Simulation summary

| Formula | Symmetry | Case | experiment | Method | Result |
|---|---|---|---|---|---|
| Al4Sb3P | P-43m, no. 215 | -2% biaxial strain in the (001) plane | - | GGA-PBEsol | ΔE vs. the undeformed cell 6.342 meV atom⁻¹; mean in-plane stress (negative in compression) -1.909 GPa |
| Au2O3 | Fdd2, no. 43 | at 2 GPa | Au2O3 (Fdd2): a = 10.52, b = 12.827, c = 3.838 Å (diffraction, on the paper's own axes); Au2O3 (Fdd2) at ambient pressure: density 11.33 g/cm³ | GGA-PBEsol | unit-cell edge length a 10.46 Å; b lattice parameter 12.79 Å; c 3.836 Å; mass density 11.43 g/cm3; ⟨dNN⟩ 1.976 Å; minimum first-shell coordination distance d_min of O 1.957 Å |